First-principles data

According to DFT-r2SCAN, Pt2Si (I4/mmm) (+2.4% biaxial strain in the (110) plane) has a lowest optical phonon frequency at Γ (imaginary shown as negative) of 116.7 1/cm.
According to rVV10, GeSi3 (#160) has a computed minimum direct energy gap of 1.055 eV.
At the DFT-PBE level, NiCu3Al6 (#156) shows a lattice parameter along the a axis of 4.131 angstrom and a unit cell dimension c of 9.919 angstrom.
At the TPSS level, alpha-CsPbI3 shows a formation energy from the elements of -1.1 eV per atom. As measured, CsPbI3 (Pnma) has a formation enthalpy of -538.9 kJ/mol (solution calorimetry in DMSO).
At the DFT-PBE level, Ba2Ca3Fe3Al6 (R3m) shows a magnetization M of 0.4 Bohr magnetons per atom.
At the PBE0@PBE level, ZnSiN2 (P21/c) (at 5 GPa) shows a computed minimum direct energy gap of 5.765 eV.
According to DFT-PBE, cubic BN (at 3 GPa) has a V/N of 6 Å^3/atom. When BN (F-43m) at ambient pressure is measured, the volume is 5.91 Å³/atom (diffraction).
At the BLYP level, MnFe2Ni3 (#12) (remark: doubtful: it includes the strain energy of another functional's geometry) shows a formation energy from the elements of 0.0 eV per atom.
According to DFT-PBE, Eu3CeO4 (#38) (at 15 GPa) has a lattice parameter along the a axis of 3.698 angstrom, a b of 7.379 angstrom, a unit cell dimension c of 10.44 angstrom, a calculated density of 7.698 g/cm³, an average nearest-neighbor distance ⟨d_NN⟩ of 2.235 angstrom and a mean Eu-site bond distance (CN = 4) of 2.273 angstrom.
At the DFT-PBEsol level, WMoO6 (#103) (+2% biaxial strain in the (110) plane, other dimensions held) shows a strain-induced change in total energy of 7.856 meV/atom and a direction-averaged in-plane stress σ_ip (positive for tension) of 4.363 GPa.
At the DFT-r2SCAN level, Ti5Nb2N7 (#12) shows a formation energy from the elements of -1.7 eV per atom.
According to DFT-PBEsol, cubic Co3O4 (at 3 GPa) has a magnetization M of 0.0 Bohr magnetons per atom.
At the DFT-r2SCAN level, MgAl2ZrO6 (P4/mmm) shows a calculated density of 4.647 g/cm³, an average nearest-neighbor distance ⟨d_NN⟩ of 1.951 angstrom, a lattice parameter along the a axis of 3.601 angstrom, a unit cell dimension c of 7.318 angstrom and a mean Mg-site bond distance (CN = 12) of 2.650 angstrom.
According to HSE06@PBE, Ba2BiTaS6 (#225) (at 2 GPa) has a computed band-gap energy of 1.9 eV.
According to DFT-PBEsol, In3P2As (#25) (+2% biaxial strain in the (001) plane) has a V/N of 27 Å^3/atom.
According to MACE-MPA-0 (machine-learned potential), half-Heusler MnPtSn has a V/N of 20 Å^3/atom. In the lab, it shows a volume of 20.47 Å³/atom (diffraction).
According to PET-MAD-S 1.6 (machine-learned potential), TaVN2 (#25) has a formation energy from the elements of -1.3 eV per atom.
According to DFT-r2SCAN, AgSbTi2O6 (R3) (-2.25% biaxial strain in the (0001) plane) has a computed minimum direct energy gap of 2.891 eV.
According to WC, MgZnO2 (#26) has a computed minimum direct energy gap of 2.038 eV. In experiments on MgZnO2 (alloy, P63mc), the band gap is 4.5 eV (film).
According to DFT-PBE, PrYAl4 (#216) (+1% biaxial strain in the (001) plane) has a V/N of 21 Å^3/atom.
According to Stillinger-Weber (force field), wurtzite ZnS (#186) (started as wurtzite) has a V/N of 20 Å^3/atom. As measured, it has a volume of 19.81 Å³/atom (diffraction).
According to rigid-ion Morse (force field), GeSi3O8 (#42) (at 3 GPa) has a V/N of 18 Å^3/atom.
At the DFT-PBEsol level, YPtBi (#216) shows a computed band-gap energy of 0.0 eV.
According to DFT-PBEsol, LaNi2Ge2 (I4/mmm) has a lattice parameter along the a axis of 4.154 angstrom, a unit cell dimension c of 9.782 angstrom, a calculated density of 7.902 g/cm³ and an average nearest-neighbor distance ⟨d_NN⟩ of 2.533 angstrom. In experiments on LaNi2Ge2 (I4/mmm), a = 4.186, c = 9.904 Å (ThCr2Si2-type body-centred tetragonal, 300 K, powder XRD).
At the PBE+D3(BJ) level, Zn2SSe (#156) (+1% biaxial strain in the (0001) plane) shows a hole effective mass m_h* harmonically averaged over directions of 0.345 m0, a strain-induced change in total energy of 1.512 meV/atom and a direction-averaged in-plane stress σ_ip (positive for tension) of 1.108 GPa.
At the SCAN level, WVGeSi3 (#99) shows a DOS at the Fermi level of 0.309 states/eV per atom.
According to DFT-r2SCAN, rock-salt ScN (Fm-3m) (-3% biaxial strain in the (001) plane) has a V/N of 11 Å^3/atom. As measured, unstrained ScN (Fm-3m) has a volume of 10.94 Å³/atom (diffraction).
According to DFT-PBEsol, ScZrPt4 (#216) has a formation energy from the elements of -0.9 eV per atom.
According to PET-OMat-S (machine-learned potential), Ba2ZrVO6 (#123) has a lowest optical phonon frequency at Γ (imaginary shown as negative) of -423.9 1/cm.
According to DFT-PBEsol, CdHgSSe (#156) (-0.8% uniaxial strain along [0001]) has a V/N of 27 Å^3/atom.
According to DFT-PBE, ScNbO4 (#115) has a hole effective mass m_h* harmonically averaged over directions of 1.294 m0.
At the DFT (LDA) level, an isolated sheet of CdI2 (-0.8% biaxial strain in its plane) shows an IP of 6.4 eV.